{"formula": "MoRu4Al3", "sg": "P4/mmm", "case": "neutral Al vacancy (site 2 of 3), 32-atom cell", "xc": "HSE06", "density of states within about 0.4 eV of the Fermi level [states/eV per atom]": 0.355}
{"formula": "NiAu3", "sg": "P4/mmm", "xc": "HSE06", "remark": "doubtful: the average over energy may be far from the value at the Fermi level itself, and can even change the other way", "density of states within about 0.4 eV of the Fermi level [states/eV per atom]": 0.440}
{"formula": "Heusler VCo2Ga", "xc": "OFR2", "density of states within about 0.4 eV of the Fermi level [states/eV per atom]": 0.441, "largest spin moment on one atom [μB]": 0.941}
{"formula": "Sr2Ag4GaSn3", "sg": "C222", "case": "Na substituting for Sr, 1 in 6", "xc": "BEEF-vdW", "density of states within about 0.4 eV of the Fermi level [states/eV per atom]": 0.515}
{"formula": "Sr-Ag-Al compound SrAg5Al7", "sg": "Cm, no. 8", "case": "neutral V_Ag defect (12-fold site), 26-site supercell", "xc": "HSE06", "density of states within about 0.4 eV of the Fermi level [states/eV per atom]": 0.228}
{"formula": "Ta-Cr-Fe-Ir compound TaCrFe2Ir12", "sg": "Pmm2, no. 25", "xc": "r2SCAN", "remark": "not the ground state", "density of states within about 0.4 eV of the Fermi level [states/eV per atom]": 0.734, "spin polarisation near the Fermi level [%]": 27.94, "largest spin moment on one atom [μB]": 3.314, "energy of mixing from CrFeIr6 and TaFeIr6 in the Pmma structure [meV/atom]": 7.454}
{"formula": "Pd-Ni-Ga compound Pd3NiGa4", "sg": "R3, no. 146", "case": "Au_Ni defect, 1/4 substitution", "xc": "HSE06", "density of states within about 0.4 eV of the Fermi level [states/eV per atom]": 0.209}
{"formula": "W-Ru-Cu-Al compound W2RuCuAl4", "sg": "Pmm2, no. 25", "case": "neutral Cu_W defect (14-fold site), 32-site supercell", "xc": "MS-PBEl", "density of states within about 0.4 eV of the Fermi level [states/eV per atom]": 0.444}
{"formula": "Ti4GaAlN2", "sg": "P-6m2", "case": "neutral Ti vacancy (site 1 of 2), 32-atom cell", "xc": "r²SCAN+rVV10", "density of states within about 0.4 eV of the Fermi level [states/eV per atom]": 0.402}
{"formula": "body-centered cubic Na", "case": "neutral V_Na defect, 32-site supercell", "xc": "r²SCAN+rVV10", "remark": "doubtful", "density of states within about 0.4 eV of the Fermi level [states/eV per atom]": 0.524}
{"formula": "Gd-Cd compound GdCd2", "sg": "P6/mmm, no. 191", "xc": "r2SCAN", "density of states within about 0.4 eV of the Fermi level [states/eV per atom]": 0.593, "spin polarisation near the Fermi level [%]": 17.51, "largest spin moment on one atom [μB]": 7.477}
{"formula": "6R-TaS2", "sg": "R3m", "case": "I substituting for S (site 1 of 4), 6.25% I", "xc": "r²SCAN-L", "remark": "doubtful: the cells may differ in a second way, such as a distortion that only some of them made, so their differences needn't come from the stated change", "density of states within about 0.4 eV of the Fermi level [states/eV per atom]": 0.555}
{"formula": "Ta4NbCN4", "sg": "P3m1, no. 156", "case": "neutral V_Ta defect (site 2 of 4), 40-site supercell", "xc": "AM05", "density of states within about 0.4 eV of the Fermi level [states/eV per atom]": 0.349}
{"formula": "cadmium platinum germanide CdPtGe", "sg": "Pnma, no. 62", "xc": "OFR2", "density of states within about 0.4 eV of the Fermi level [states/eV per atom]": 0.331}
{"formula": "Sr3SbO6", "sg": "R-3", "case": "Ta substituting for Sr (site 1 of 2), 1 in 12", "xc": "TM", "density of states within about 0.4 eV of the Fermi level [states/eV per atom]": 0.446}
{"formula": "hafnium arsenide HfAs", "sg": "R3m, no. 160", "case": "neutral V_Hf defect (site 1 of 2), 28-site supercell", "xc": "HSE06", "density of states within about 0.4 eV of the Fermi level [states/eV per atom]": 0.327}
{"formula": "Rh-Pt-Al compound RhPtAl2", "sg": "Cmmm, no. 65", "case": "neutral Rh_Al defect, 32-site supercell", "xc": "PBEsol", "density of states within about 0.4 eV of the Fermi level [states/eV per atom]": 0.319}
{"formula": "BaSrZrTaO6", "sg": "F-43m, no. 216", "xc": "LDA", "density of states within about 0.4 eV of the Fermi level [states/eV per atom]": 0.189}
{"formula": "tantalum rhodium gold antimonide Ta12RhAuSb2", "sg": "Pmm2, no. 25", "xc": "TASK", "density of states within about 0.4 eV of the Fermi level [states/eV per atom]": 0.689}
{"formula": "WRuGe2", "sg": "Fm-3m", "case": "neutral Ru vacancy, 32-atom cell", "xc": "r2SCAN", "density of states within about 0.4 eV of the Fermi level [states/eV per atom]": 0.929}
{"formula": "vanadium tin selenide VSnSe4", "case": "S_Se defect (next to 2 Sn and 1 V) in a sheet, 6.25% S doping", "xc": "r2SCAN", "density of states within about 0.4 eV of the Fermi level [states/eV per atom]": 0.375, "spin polarisation near the Fermi level [%]": 54.09, "net spin moment of the cell [μB]": 4.516, "largest spin moment on one atom [μB]": 1.389}
{"formula": "Sr3Cu2Zn2As4", "sg": "P-3m1", "case": "neutral Cu-on-As antisite (3-fold site), 33-atom cell", "xc": "SCAN+rVV10", "density of states within about 0.4 eV of the Fermi level [states/eV per atom]": 0.184}
{"formula": "copper iron antimonide CuFeSb", "sg": "R-3m, no. 166", "xc": "HSE06", "density of states within about 0.4 eV of the Fermi level [states/eV per atom]": 0.357, "spin polarisation near the Fermi level [%]": -22.57, "largest spin moment on one atom [μB]": 2.948, "experiment": "CuFeSb (P4/nmm): ordered moment = 1.5 μB (for Fe, neutron powder diffraction)"}
{"formula": "titanium tungsten silicide Ti3WSi8", "sg": "C222, no. 21", "xc": "SOGGA", "density of states within about 0.4 eV of the Fermi level [states/eV per atom]": 0.342}
{"formula": "manganese aluminum silicide Mn2AlSi", "sg": "P4/mmm, no. 123", "case": "As_Si defect, 1/8 substitution", "xc": "r2SCAN", "density of states within about 0.4 eV of the Fermi level [states/eV per atom]": 0.735, "spin polarisation near the Fermi level [%]": -78.29, "net spin moment of the cell [μB]": 20.73, "largest spin moment on one atom [μB]": 1.444}
{"formula": "zirconium nickel silicide Zr2NiSi2", "sg": "C2/m, no. 12", "case": "In_Si defect (4-fold site), 1/12 substitution", "xc": "PBEsol", "remark": "doubtful: the average over energy may be far from the value at the Fermi level itself, and can even change the other way", "density of states within about 0.4 eV of the Fermi level [states/eV per atom]": 0.553}
{"formula": "Co-Pt-Pd compound Co5Pt2Pd", "sg": "R3m, no. 160", "xc": "r2SCAN", "density of states within about 0.4 eV of the Fermi level [states/eV per atom]": 0.896, "spin polarisation near the Fermi level [%]": -67.14, "largest spin moment on one atom [μB]": 2.113}
{"formula": "L12 Pt3Al", "xc": "r²SCAN-L", "density of states within about 0.4 eV of the Fermi level [states/eV per atom]": 0.631}
{"formula": "Nb3W3Mo", "sg": "Cm", "case": "neutral W vacancy (site 1 of 3), 28-atom cell", "xc": "r2SCAN", "density of states within about 0.4 eV of the Fermi level [states/eV per atom]": 0.678}
{"formula": "CaAu2Ge2", "sg": "I4/mmm", "case": "Al substituting for Ge, 1 in 10", "xc": "PBEsol", "density of states within about 0.4 eV of the Fermi level [states/eV per atom]": 0.340}
{"formula": "B2 CoFe", "sg": "Pm-3m", "case": "Li substituting for Fe, 1 in 16", "xc": "r2SCAN", "density of states within about 0.4 eV of the Fermi level [states/eV per atom]": 0.287, "spin polarisation near the Fermi level [%]": -3.42, "net spin moment of the cell [μB]": 72.06, "largest spin moment on one atom [μB]": 3.061}
{"formula": "NbCr2Se6", "case": "neutral Nb-on-Cr antisite in a sheet, 27-atom cell", "xc": "r2SCAN", "density of states within about 0.4 eV of the Fermi level [states/eV per atom]": 0.272, "spin polarisation near the Fermi level [%]": 9.65, "largest spin moment on one atom [μB]": 2.593}